PtPdGeSi(010) surface [P21/m, no. 11], 7.2 Å film
functional: r2SCAN
work function Φ: 4.77 eV

VWN2 [Imm2, no. 44], Nb_V, 1 in 8
functional: optB88-vdW
remark: doubtful: it includes the strain energy of another functional's geometry
ΔE_sub: 0.62 eV

InAl3O6 [R3, no. 146], Zr_Al (site 1 of 3), 1 in 12
functional: r2SCAN
remark: doubtful: it includes the strain energy of another functional's geometry
ΔE_sub: 1.60 eV

CoNi(11-20) surface [P-6m2, no. 187], 4.9 Å film
functional: PET-OMat-S (machine-learned potential)
surface energy: 2.50 J/m2

Sn2GeSe6, neutral Sn vacancy in a sheet, 27-atom cell
functional: HSEsol
remark: doubtful
VBM depth below vacuum: 6.00 eV

Sb2AsPO8 [Pm, no. 6]
functional: r2SCAN
remark: doubtful: it includes the strain energy of another functional's geometry
energy relative to the composition-weighted average of SbAsO4 and SbPO4 in their P21/m forms: 5.836 meV atom⁻¹

InGaAsSb [P3m1], neutral As vacancy (next to 1 Ga and 3 In), 32-atom cell, from the pure elements
functional: PBE+D3(BJ)
remark: doubtful: it includes the strain energy of another functional's geometry
energy of formation: 2.32 eV

MoWS3Se [P3m1, no. 156], V_Mo^{0} (next to 6 S), 36-atom cell
functional: PBE+D3(BJ)
remark: doubtful: the moment doesn't fit the electron count, so bands are partly filled on this k-mesh
total magnetic moment per cell: 1.361 μB
largest on-site spin moment: 0.140 μB

Nb2SSe3 [P3m1, no. 156]
functional: GFN1-xTB (tight binding)
DOS near EF (about ±0.4 eV): 1.064 states/eV per atom

SiGe [Pmma, no. 51], Si_i^{0}, 32-atom cell, Si-rich
functional: PBE
energy of formation: 3.76 eV

rock-salt magnesium sulphide(001) surface, 15.7 Å film
functional: PW91
VBM depth below vacuum: 5.56 eV

Hf2N2S [P63/mmc, no. 194], C_N, 1 in 12
functional: PBE
ΔE_sub: 3.86 eV

Ni2AuAlSb2(11-20) surface [R3m, no. 160], 8.3 Å film
functional: LDA
remark: doubtful
DOS near EF (about ±0.2 eV): 0.572 states/eV per atom

CuPt-ordered InGaSb2 [R3m], (11-20) surface, 9.1 Å film
functional: WC
computed minimum vertical band gap: 0.741 eV
experimental value: bulk Ga0.5In0.5Sb (alloy, F-43m): band gap = 0.43 eV

TaTi2Si3C6 [P3m1]
functional: revTPSS
remark: doubtful: the average over energy may be far from the value at the Fermi level itself, and can even change the other way
DOS near EF (about ±0.4 eV): 0.181 states/eV per atom

hafnium trisulphide [P21/m, no. 11], two-dimensional crystal, 3 layers
functional: PBEsol
VBM depth below vacuum: 5.89 eV

Pt8S4SbSe11 [P3m1, no. 156]
functional: PBE+D3(BJ)
unit cell dimension a: 7.479 Å
c lattice constant: 9.559 Å

GaAl3O6 [R3, no. 146], V_Al^{0} (site 2 of 3), 40-atom cell, from the pure elements
functional: PET-OMat-S (machine-learned potential)
energy of formation: 11.66 eV

FeCoNi [Imm2]
functional: PBEsol
magnetic moment: 1.62 μB per atom
experimental value: Fe0.3333Co0.3333Ni0.3333 (alloy, Fm-3m): saturation moment per atom = 1.7 μB (5 K, SQUID magnetometry)

GeS2 [P42/nmc], sheet, 2 layers
functional: HSE06@PBE
computed minimum vertical band gap: 2.558 eV

ScSbSe2Te [R3m, no. 160]
functional: r2SCAN
remark: doubtful: it includes the strain energy of another functional's geometry
formation energy per atom: -1.02 eV/atom

Sc2In2AlN5 [R3m, no. 160], In_Al^{0}, 40-atom cell
functional: PBEsol
average outward breathing displacement of the defect's nearest neighbours: 0.110 Å
largest atomic shift in the host crystal: 0.115 Å

cubic strontium titanium oxide, Ba_Sr, 1 in 8
functional: TPSS
remark: doubtful: it includes the strain energy of another functional's geometry
ΔE_sub: 0.16 eV

SnSi3O8 [C2, no. 5]
functional: PBE+D3(BJ)
computed largest energy gap near the Fermi level: 3.595 eV
computed occupied-unoccupied gap: 3.595 eV

SiGe5N8 [Cc], neutral Ge vacancy (site 5 of 5), 28-atom cell
functional: PBE
total magnetic moment per cell: 4 μB
largest on-site spin moment: 1.033 μB

Sn3SeS2O3, two-dimensional crystal
functional: HSE03
remark: doubtful: it includes the strain energy of another functional's geometry
mixing enthalpy ΔH_mix with respect to Sn3Se4S2 and Sn3S2O4 in the same 2D structure: 48.92 meV atom⁻¹

MgTiN2(001) surface [Pnma, no. 62], 3.6 Å film
functional: PBE+rVV10L
electron affinity (EA): 2.74 eV

CdCl2-type cobalt dichloride, two-dimensional crystal, 2 layers
functional: PBE+U
VBM depth below vacuum: 7.38 eV

CuO [P42/mmc], neutral H interstitial, 32-atom cell
functional: PBEsol
largest atomic shift in the host crystal: 0.984 Å

Zr3HfO8 [Amm2, no. 38], Hf_Zr^{0} (site 2 of 2), 24-atom cell, from the pure elements
functional: SevenNet-0 (machine-learned potential)
energy of formation: -0.60 eV

CsInI2 [P-3m1], (10-10) surface, 13.4 Å film
functional: PBEsol
remark: doubtful: it includes the strain energy of another functional's geometry
surface energy: 0.08 J/m2

BiPd(11-20) surface [P63/mmc, no. 194], 8.6 Å film
functional: PBE
surface energy: 0.65 J/m2